Formula & Symmetry & System & lab value & Theory & Remark & Result \\
\hline
trigonal Pb6C5Ge & P3m1 & - & - & rVV10 & - & formation energy from the elements 1.29 eV/atom \\
hexagonal Ga2SeS & P-6m2 & external pressure of 3 GPa & - & PBE+D3(BJ) & - & computed smallest valence-to-conduction band gap at the same k-point 1.198 eV \\
Ruddlesden-Popper Sr2ZrO4 & I4/mmm & at 4 GPa & - & HSE06@PBE & - & computed band gap 5.16 eV \\
NaZn2In2 & I4/mmm & - & - & DFT (LDA) & - & lowest optical-branch frequency at the BZ center (negative for an imaginary mode) 41.77 1/cm \\
tetragonal NbTaC2 & P4/mmm & - & - & SevenNet-0 (machine-learned potential) & - & Voigt–Reuss–Hill shear modulus 133.9 GPa; isotropic Young's modulus in the Voigt–Reuss–Hill (VRH) scheme 350.8 GPa; c11 474.3 GPa; c12 290.0 GPa; c13 156.3 GPa; c33 612.3 GPa \\
trigonal InB3N4 & P3m1 & - & - & revPBE+D3(BJ) & - & volume 7.8 Å³ per atom \\
KCoF3 & P4/mmm & - & KCoF3 (Pm-3m): volume = 13.49 Å³/atom (diffraction) & MACE-MPA-0 (machine-learned potential) & - & volume 14.3 Å³ per atom \\
hexagonal TiCs2PCl & P-6m2 & - & - & DFT (PBEsol) & - & DOS near EF (about ±0.2 eV) 0.550 states/eV per atom; spin polarisation of the electronic states near the Fermi level 82.51 %; highest spin magnetic moment among all atomic sites 1.238 Bohr magnetons \\
WMo3O12 & - & sheet, +1% uniaxial strain in its plane, at right angles to a shortest lattice vector & - & HSEsol & - & computed smallest valence-to-conduction band gap at the same k-point 1.906 eV \\
In2CO & R-3m & -0.8% uniaxial strain along [0001] & - & DFT (PBE) & - & DOS near EF (about ±0.2 eV) 0.196 states/eV per atom; average band velocity magnitude at EF 4.815 10⁵ m/s; strain energy Es 0.548 meV atom⁻¹; σ (uniaxial, tension positive) -1.539 GPa \\
monoclinic GaAl2P3 & Cc & +1.5% (001) biaxial strain & - & HSE06@PBE & - & computed smallest valence-to-conduction band gap at the same k-point 2.615 eV \\
HgBiO2 & P63/mmc & - & - & PBE+D3(BJ) & - & DOS near EF (about ±0.2 eV) 0.574 states/eV per atom \\
WZ gallium arsenide & - & - & GaAs (F-43m): formation enthalpy = -71 kJ/mol (298 K) & DFT (r2SCAN) & doubtful: it includes the strain energy of another functional's geometry & formation energy from the elements -0.44 eV/atom \\
Ga8As7P & P3m1 & -2.4% biaxial strain in the (0001) plane & - & PET-MAD-S 1.6+D3(BJ) (machine-learned potential) & without LO-TO splitting & ω_max(Γ) 372 1/cm \\
Na2GeO3 & Cmc21 & +1.5% biaxial strain in the (001) plane & - & DFT (r2SCAN) & - & first-shell Ge bond distance (max.) 1.826 Å; lattice strain Δd/d0 of the (001) planes -0.995 % \\
SrZrO3 & Cmcm & -2.25% biaxial strain in the (001) plane & - & DFT (PBEsol) & - & computed smallest valence-to-conduction band gap at the same k-point 3.407 eV \\